formula; space group; case; measured; theory; remark; result
Al6BAs7; R3m; -; -; r2SCAN; -; energy of formation -0.45 eV per atom
K4Na2SbBi; #187; -2.4% strain applied along the [1-100] axis; -; PET-MAD-S 1.6 (machine-learned potential); -; volume 38.3 Å³ per atom
ZrRu2N; #129; -; -; r2SCAN; doubtful; energy of formation -0.74 eV per atom
eta′-Cu6Sn5; -; -; formation enthalpy = -0.07293 eV/atom (η', 298 K); PBEsol; -; energy of formation -0.05 eV per atom
AgVF6; R-3; -; -; WC; -; lowest optical phonon at the zone centre (negative if imaginary) 57.34 cm⁻¹
WCoCu; #107; -; -; r2SCAN; -; "density 13.61 g/cm³; mean distance to the nearest neighbour 2.509 Å; lattice constant a 3.050 Å; lattice constant c 8.039 Å; mean distance from the Co site to its 14 nearest neighbours 2.696 Å"
Y2NiZn; #11; -; -; r2SCAN+rVV10; -; calculated band gap 0.00 eV
CSe2 (carbon diselenide); #64; 3 GPa; -; PBEsol; doubtful: it includes the strain energy of another functional's geometry; enthalpy relative to the P42/mnm structure -40.17 meV/atom
TaNbW4; C2/m; -; -; PBEsol; -; energy of formation -0.09 eV per atom
SrCu2O2; #141; -; band gap = 3.3 eV (tetragonal, direct); optB88-vdW; -; calculated smallest direct gap 1.959 eV
Kr; P63/mmc; -; Kr (P63/mmc): c = 6.53 Å (film, 26 K); HSE06+D3; doubtful: two programs disagree under rVV10; lattice constant c 7.057 Å
antiperovskite Ba3SnO; #221; +1.5% (001) biaxial strain; -; WC; -; "energy relative to the unstrained cell 3.748 meV/atom; mean in-plane stress, positive in tension 1.242 GPa"
WCl3Br; #12; -; -; vdW-DF-C09; -; volume 23.1 Å³ per atom
InFeGaF6; C2; spins 90° spiral; -; HSE06; -; calculated band gap 3.55 eV
CIF3; Cmc21; +0.75% biaxial strain in the (010) plane; -; PBEsol+D3; -; calculated smallest direct gap 3.055 eV
Ag3BrI2; Imm2; -; -; PET-OMAD-S (machine-learned potential); -; energy of formation -0.32 eV per atom
Ti2Al2C3; #12; +6.75% shear deformation between [001] and [010]; -; optB88-vdW; -; density of states within about 0.2 eV of the Fermi level 0.371 states/eV per atom
KIrS2; #164; -; -; HSE06; -; "elastic constant C33 115.7 GPa; elastic constant C44 31.72 GPa; Poisson's ratio (Hill average) 0.264; longitudinal speed of sound in a polycrystal 4.770 km/s; transverse speed of sound in a polycrystal 2.700 km/s; elastic Debye temperature 328.1 K"
TiMo3Se2Te6; P3m1; -; -; rev-vdW-DF2; -; volume 24.5 Å³ per atom
Pb2SeTe; -; sheet; -; rMS-RPBEl; doubtful; hole mass (harmonic mean over directions) 0.134 m_e
α-ferric oxide; #167; -; formation enthalpy = -824.25 kJ/mol (298.15 K); TPSS; doubtful: it includes the strain energy of another functional's geometry; energy of formation -1.09 eV per atom
Sc10MnRu; #2; -; -; HSE06; doubtful: the average over energy may be far from the value at the Fermi level itself, and can even change the other way; density of states within about 0.4 eV of the Fermi level 0.794 states/eV per atom
Rh3ReAs4; #6; -2% (001) biaxial strain; -; PBEsol; -; volume 15.1 Å³ per atom
BaSrMnSbO6; #216; -; -; r2SCAN; -; net moment 0.40 μB per atom